Crystal; Symmetry; System; Functional; Remark; Result; lab value
In2PAs; R3m; -; GFN1-xTB (tight binding); -; "isotropic shear modulus μ (Hill approximation) 19.20 GPa; E_Hill 52.07 GPa; C11 89.76 GPa; C12 48.27 GPa; C13 42.36 GPa; C33 95.90 GPa"; -
SbInSe2Te; -; sheet; PBEsol; -; electron work function 5.6 eV; -
SnSiGe2O8; P2/m; shear strain of +2.25% between the [001] and [010] directions; PBE; -; "mean NN distance 1.878 Å; smallest first-neighbour distance of tin 2.005 Å; longest center-to-vertex distance in the Sn coordination polyhedron 2.115 Å"; -
ZnTiSn; P6_3/mmc; -; PBE; -; magnetic moment 0.3 μ_B/atom; -
W4Se5Te3; P3m1; -; optB86b-vdW; doubtful: it includes the strain energy of another functional's geometry; E_form -0.3 eV/atom; -
In3P2As; P3m1; (0001) in-plane biaxial strain of -0.75%; LDA; -; theoretical smallest direct gap 0.179 eV; -
FePb2TaO6; Pmna; -; PBEsol; not the ground state; "N(E) within ~0.4 eV of E_F 0.250 states/eV per atom; spin polarization ratio near the Fermi energy -40.89 %; maximum spin magnetic moment on a single atom 3.309 μB"; FePb2TaO6 (alloy, R3m): ordered moment 3.08 μB (for Fe, 10 K, neutron powder diffraction)
HfVS4; P-3m1; (0001) in-plane biaxial strain of +2%; PBE+D3(BJ); -; "a-axis lattice constant 3.502 Å; lattice constant c 22.03 Å; theoretical density 5.079 g cm⁻³; mean NN distance 2.463 Å; smallest first-neighbour distance of sulfur 2.408 Å; longest center-to-vertex distance in the S coordination polyhedron 2.516 Å"; -
Ca2OF2; Cmmm; -; TPSS; -; theoretical electronic band gap 3.3 eV; -
Cr4CN3; Pm-3m; 7.5 GPa; PBEsol; -; V/N 8 Å³/atom; -
Sn2Si2CGe3; R3m; (0001) in-plane biaxial strain of -2%; PBE; -; N(E) within ~0.2 eV of E_F 0.119 states/eV per atom; -
MoFe2Al; I4/mmm; (001) in-plane biaxial strain of +1.5%; PBEsol; -; "a-axis lattice constant 4.200 Å; lattice constant c 5.629 Å; theoretical density 7.847 g cm⁻³; mean NN distance 2.528 Å; smallest first-neighbour distance of iron 2.528 Å; longest center-to-vertex distance in the Fe coordination polyhedron 2.528 Å"; -
WMoN2; Pmm2; -; PET-OMAD-S (machine-learned potential); -; "isotropic shear modulus μ (Hill approximation) 116.9 GPa; E_Hill 314.8 GPa"; -
InN; Fm-3m; on the lattice of PrN; PBE; -; K_0 39 GPa; unstrained InN (wurtzite, P63mc): bulk modulus 139 GPa (from measured elastic constants)
cubic barium titanate; -; -; PBEsol+U; -; V/N 13 Å³/atom; volume 13.61 Å³/atom (diffraction)
zinc-blende aluminum phosphide; -; uniaxial strain ∥ [110]: -4.5%; RPBE; -; static dielectric constant 10; unstrained AlP (F-43m): static permittivity 9.8 (compilation)
delafossite LuAgO2; -; 1.5 GPa; vdW-DF; -; V/N 17 Å³/atom; -
Ru2Ni6GeSi3; Pm; -; SevenNet-l3i5 (machine-learned potential); without LO-TO splitting; highest Γ-point phonon frequency 393 cm-1; -
GeSi7C7Sn; P3m1; -; MACE-MPA-0 (machine-learned potential); -; frequency of the lowest Γ-point optical mode (negative values denote imaginary frequencies) 54.09 cm-1; -
Ba3CaP2O; P4/mmm; -; PET-OMat-S (machine-learned potential); without LO-TO splitting; highest Γ-point phonon frequency 317 cm-1; -
W2S3Se; -; sheet; HSEsol; doubtful; CBM depth below vacuum 3.4 eV; -
As4SSe3I4; Pm; -; PBE+D3(BJ); -; E_form -0.3 eV/atom; -
NaBi2; Fd-3m; -; LDA; -; V/N 33 Å³/atom; -
InTaCl8; P2; -; PBE+D3(BJ); doubtful; hole effective mass (harmonic mean over directions) 3.797 m_0; -